formula; symmetry; case; method; result; experiment
monoclinic In2AlBi3; #8; -; GGA-PBEsol; lowest zone-center optical phonon frequency (negative if imaginary) 19.95 cm-1; -
SnPt2SSe5; P3m1; -; r²SCAN; computed min. direct gap 0.988 eV; -
orthorhombic Ga3Al2N5; #44; -; HSE; computed min. direct gap 3.813 eV; Al0.4Ga0.6N (alloy, wurtzite, P63mc): band gap = 4.22 eV (film, 295 K, optical transmission)
WMoO6; R3m; +1% uniaxial strain along [0001]; GGA-PBEsol; lowest zone-center optical phonon frequency (negative if imaginary) -33.32 cm-1; -